Calculated properties

[HSE] hexagonal GaInZn2O5 (P63/mmc, hexagonal): calculated direct band gap = 3.06 eV, calculated E_gap with SO coupling = 3.05 eV [measured: band gap = 3.23 eV (powder, optical gap)]
[HSE06, as a correction to r2SCAN] Ca4LaO(BO3)3 (Cm), (010) surface (remark: a learned potential puts a cut that couldn't be used 0.30 J/m² lower): depth of the HSE06 conduction band minimum below the vacuum level = 0.43 eV, HSE06 ionization potential = 6.49 eV
[derived from HSE06, and from the study of doping limits (r2SCAN, against HSE06's band edges)] CuPN2 (I-42d): width of the Fermi-level window between the doping limits = 2.37 eV
[r²SCAN] tetragonal WNb4Si3 (I4/mcm, tetragonal), slab: large (remark: −3.49 eV on another face): meta-GGA (r2SCAN) adsorption energy for *O = -2.891 eV
[HSE06+MBD-FI (on r2SCAN+U+rVV10's structures)] haydeeite (Cu3MgO6H6Cl2), scheme: MBD-FI, parts: layers: E_exf (HSE06+MBD-FI) = 38.0 meV/Å²
[r²SCAN] TiAs (P63/mmc), (20-21) surface: E_surf = 1.25 J/m2
[r2SCAN+rVV10] monoclinic La3SbS6 (P21, monoclinic), neutral S vacancy defect, S-rich conditions: E_f = 2.26 eV
[r2SCAN+rVV10] Ta7NbW4 (Immm), (001) surface: E_surf = 3.11 J/m2
[r²SCAN] orthorhombic CoMnB (Fmmm, orthorhombic): G = 143 GPa, modulus of elasticity = 346 GPa
[GGA-PBEsol] YbAgGe (P-62m): G = 38 GPa, modulus of elasticity = 98 GPa
[r²SCAN] rhombohedral CuBiP2Se6 (R-3, rhombohedral): high-frequency dielectric constant ε_∞ (r2SCAN) = 9.28
[r2SCAN+U] monoclinic potassium trifluorochromate(II): volume per atom = 14.6 Å³ per atom [measured: volume = 14.55 Å³/atom (diffraction)]